We ran rSCAN on SrPbSn2O6 (#121) and found that its calculated band gap is 2.20 eV.
When Bi2InO4F (0 1 0) (#12) (6.8 Å slab) is calculated with r2SCAN, the calculated band gap is 2.46 eV.
When Cd2ZnS2Te (0 1 0) (#8) (6.2 Å slab) is calculated with r2SCAN+SOC, the calculated band gap is 2.13 eV.
We ran HSE06+D3 on a sheet of HfPt2S6 (#148) (N = 2 layers) and found that its calculated band gap is 2.39 eV.
When the (010) surface of AgHg2InS4 (Cm) (6.2 Å film) is calculated with HSEsol, the calculated band gap is 2.24 eV.
When a (0001) film of Ti6Bi2N (film thickness ~14 Å, plane indexed on the ordered lattice, As replacing the outermost Bi atoms) is calculated with BEEF-vdW, the calculated band gap is 0.00 eV.
When Zr2Rh2In (1 0 0) (#127) (11.2 Å slab) is calculated with HSE06, the calculated band gap is 0.00 eV.
When a (110) film of Zr3Ag5 (ca. 7 Å thick, outermost silver exchanged for magnesium) is calculated with HSE06, the calculated band gap is 0.00 eV.
When TlSe-type InGaTe2 (1 0 0) (4.1 Å slab) is calculated with PBEsol, the calculated band gap is 0.50 eV.
Experiment gives bulk YTaN2O (alloy, Pnma) a band gap of 2.1 eV (diffuse reflectance). We ran HSE06 on YTaN2O (1 0 0) (#62) (8.5 Å slab) and found that its calculated band gap is 2.59 eV.
When a sheet of WSnS4 (#8) (N = 2 layers) is calculated with rVV10, the calculated band gap is 0.00 eV.
We ran r2SCAN+SOC on tetragonal zircon bismuth orthovanadate (#141) and found that its calculated band gap is 2.70 eV.
When Co3Pt4Ni2 (1 0 0) (#12) (7.8 Å slab) is calculated with PBEsol+DMFT, the calculated band gap is 0.00 eV.
We ran HSE03 on Cr2C (R-3m) and found that its calculated band gap is 0.00 eV.
When a (0001) film of MgAg3In3 (about 11 Å thick (on the ordered crystal's own axes)) is calculated with HSE12+SOC, the calculated band gap is 0.00 eV.
When a sheet of Hf3TaS2Se6 (#10) (layer number N = 1) is calculated with HSE06+D3(BJ), the calculated band gap is 0.00 eV.
When LaY2RhPd2Sn3 (Amm2) is calculated with PBEsol, the calculated band gap is 0.00 eV.
When Ba2YMoO6 (#225) is calculated with r2SCAN+SOC, the calculated band gap is 0.00 eV.
We ran PBEsol on Ti4AuZnC2 (#187) and found that its calculated band gap is 0.00 eV.
We ran PBEsol+DMFT on Co2AgCu (11-20) (#160) (3.9 Å slab) and found that its calculated band gap is 0.00 eV.
When Zn2Si2PSb2As (#5) is calculated with PBEsol+SOC, the calculated band gap is 0.20 eV.
When Sr3PtGa3Ge2 (10-10) (#189) (18.6 Å slab) is calculated with PBEsol, the calculated band gap is 0.00 eV.
When SrY4Pt4 (#12) is calculated with r2SCAN, the calculated band gap is 0.00 eV.
When Y6Sb5Se (0 1 0) (#12) (19.2 Å slab) is calculated with HSE03, the calculated band gap is 0.00 eV.
When BaPb3Cu4Te8 (#107) is calculated with PBEsol, the calculated band gap is 0.00 eV.
We ran HSE06 on Nb4WSi3 (1 0 1) (#140) (6.7 Å slab) and found that its calculated band gap is 0.00 eV.
We ran HSE06 on Cu2Ge (0 0 1) (#129) (11.9 Å slab) and found that its calculated band gap is 0.00 eV.
When Rh4Ni3Ge (1 0 0) (#139) (3.8 Å slab) is calculated with HSE06, the calculated band gap is 0.00 eV.
We ran MVS on Ca6Mg5Al (1 0 0) (#71) (8.2 Å slab) and found that its calculated band gap is 0.00 eV.
We ran PBEsol+DMFT on a (010) film of HfCo6Zn5 (about 12 Å thick ({110} on the underlying cubic axes), with Li for the outermost Zn) and found that its calculated band gap is 0.00 eV.
We ran HSEsol on the (110) surface of Sr4Cu2Al3 (C2/m) (11.7 Å film) and found that its calculated band gap is 0.00 eV.
We ran r2SCAN on MgAgCl3 (0 1 0) (#11) (13.0 Å slab) and found that its calculated band gap is 3.44 eV.